Computed values

crystal  symmetry  case  method  remark  result  lab value
Re4Fe2PtPd3  P4mm, No. 99  using the Re4Fe2PtNi3 cell parameters  PBEsol+DMFT  -  maximum long-time d-shell magnetic moment in the paramagnetic phase 1.103 μB; max. d-shell μ_inst 1.976 μB; mass enhancement factor 1.992  -
SnHfMoS6  P3m1, No. 156  -  rVV10  -  density of states within about 0.2 eV of the Fermi energy 0.235 states/eV per atom  -
CsK2RhO2  I4/mmm, No. 139  +3% biaxial (001) strain at constant perpendicular cell length  HSE06  -  average nearest-neighbor distance ⟨d_NN⟩ 2.402 angstrom; shortest center-to-vertex distance in the Cs coordination polyhedron 3.094 angstrom; longest Cs–X distance (X = first-shell neighbor) 3.094 angstrom  -
Mg2Ni  Fm-3m, No. 225  -  CHGNet 0.3.0 (machine-learned potential)  without LO-TO splitting  highest-frequency Γ mode without LO–TO splitting 234 1/cm  -
C15 TaCo2  -  -  r²SCAN  -  ρ 12.88 g/cc; average nearest-neighbor distance ⟨d_NN⟩ 2.526 angstrom; lattice parameter a 6.756 angstrom; average nearest-neighbor distance at the 16-coordinate Ta site 2.832 angstrom  a = 6.761 Å (C15, 298 K); TaCo2 (α, MgZn2 type, P63/mmc): density = 12.73 g/cm³ (X-ray density, X-ray diffraction)
Si2BGe  C2/m, No. 12  -  LDA (VWN)  -  average Fermi velocity 8.398 10⁵ m/s  -
V2C  Pnma  -  r²SCAN  -  density of states within about 0.4 eV of the Fermi energy 0.476 states/eV per atom  -
NbWB2  Amm2, No. 38  -  r²SCAN  -  volume 10.8 A^3/atom  -
FeP  I4/mmm, No. 139  -  LDA  -  density of states within about 0.4 eV of the Fermi energy 1.252 states/eV per atom; highest spin moment of any atom 1.214 μB  FeP (Pnma): ordered moment = 0.37 μB (for Fe, 4.2 K, Fe II site)
Sn2Pb3STe4  C2/m, No. 12  -  vdW-DF-C09  -  calculated band-gap energy 0.38 eV  -
V2CrC6  P6/mmm  on the lattice of V2CrB6  PBEsol+DMFT  -  calculated band-gap energy 0.00 eV  -
Zn3SSe2  P3m1, No. 156  -  r²SCAN  -  m_e* 0.15 m₀  -
LuScH2Br4  P-6m2, No. 187  -  HSE06+D3  -  calculated band-gap energy 3.87 eV  -
C11H12FIN4O3  P1, No. 1  at 2 GPa  optB86b-vdW  -  harmonic average of the effective mass of holes over crystal directions 1.947 m₀  -
Mg3TaAu4  P4/mmm, No. 123  -  HSE06  -  volume 17.5 A^3/atom  -
Sc5AuAg4  P4/mmm  -  SCAN  -  density of states within about 0.2 eV of the Fermi energy 0.687 states/eV per atom  -
Ca2CrO4  I4/mmm, No. 139  -  r²SCAN+rVV10  doubtful: it includes the strain energy of another functional's geometry  E_f -2.89 eV atom⁻¹  -
T-phase BiFeO3  -  -  rev-vdW-DF2  -  calculated band-gap energy 0.43 eV  -
Ag2TeBr6  R-3  R-3 order with 33% unlike pairs  rev-vdW-DF2  -  E_f -0.40 eV atom⁻¹  -
W5Mn3  I4/mmm, No. 139  -  r²SCAN  doubtful; without LO-TO splitting  highest-frequency Γ mode without LO–TO splitting 238 1/cm  -
Ni12AlP3  P4/mmm, No. 123  at 12 GPa  r²SCAN  -  density of states within about 0.4 eV of the Fermi energy 0.681 states/eV per atom  -
RbBrCl2  R-3m, No. 166  +2% biaxial (0001) strain at constant perpendicular cell length  HSE06  -  average nearest-neighbor distance ⟨d_NN⟩ 2.655 angstrom; shortest center-to-vertex distance in the Br coordination polyhedron 2.383 angstrom; longest Br–X distance (X = first-shell neighbor) 2.383 angstrom  -
Co2PtNi  Amm2, No. 38  -1.5% isotropic strain within the (100) plane  r²SCAN  doubtful: the average over energy may be far from the value at the Fermi level itself, and can even change the other way  density of states within about 0.2 eV of the Fermi energy 0.803 states/eV per atom; spin polarization P close to the Fermi level -66.17 %  -
Eu2STe  P4/mmm, No. 123  [100] axis strained uniaxially by +1%  SevenNet-l3i5 (machine-learned potential)  -  energy difference ΔE with respect to the unstrained lattice 0.475 meV atom⁻¹; uniaxial tensile stress (negative in compression) 0.494 GPa  -
Au2Mn  I4/mmm, No. 139  -  OFR2  -  density of states within about 0.2 eV of the Fermi energy 0.302 states/eV per atom; average Fermi velocity 8.536 10⁵ m/s; spin polarization P close to the Fermi level 0.47 %; highest spin moment of any atom 3.926 μB  ordered moment = 3.5 μB (for Mn)
GeSi13  Cm  +1.6% uniaxial strain along [010]  LAK  -  calculated band-gap energy 1.00 eV  -
LaYSbBi  R3m, No. 160  [11-20] axis strained uniaxially by +2%  r²SCAN  -  density of states within about 0.2 eV of the Fermi energy 0.104 states/eV per atom; energy difference ΔE with respect to the unstrained lattice 2.875 meV atom⁻¹; uniaxial tensile stress (negative in compression) 1.393 GPa  -
NiAgSn8  C222, No. 21  -  PET-OMat-S (machine-learned potential)  without LO-TO splitting  highest-frequency Γ mode without LO–TO splitting 167 1/cm  -
Mn2AuSnS4  I-42m  -  GGA-PBEsol  -  density of states within about 0.2 eV of the Fermi energy 0.564 states/eV per atom; highest spin moment of any atom 3.598 μB  -
Hf6VSb2  P-62m  -  PBEsol+DMFT  -  maximum long-time d-shell magnetic moment in the paramagnetic phase 0.267 μB; max. d-shell μ_inst 1.888 μB; mass enhancement factor 1.070  -
D0a TaNi3  -  -1% isotropic strain within the (001) plane  r²SCAN  -  lattice parameter a 4.169 angstrom; unit-cell edge length b 5.013 angstrom; c-axis lattice parameter 4.551 angstrom; ρ 12.47 g/cc; average nearest-neighbor distance ⟨d_NN⟩ 2.500 angstrom; shortest center-to-vertex distance in the Ta coordination polyhedron 2.511 angstrom  TaNi3 (Pmmn): a = 4.24, b = 5.1, c = 4.52 Å (diffraction, on the paper's own axes)
Zr5Ni4Al  P4/m, No. 83  [110] axis strained uniaxially by +1.6%  AM05  -  density of states within about 0.2 eV of the Fermi energy 0.709 states/eV per atom  -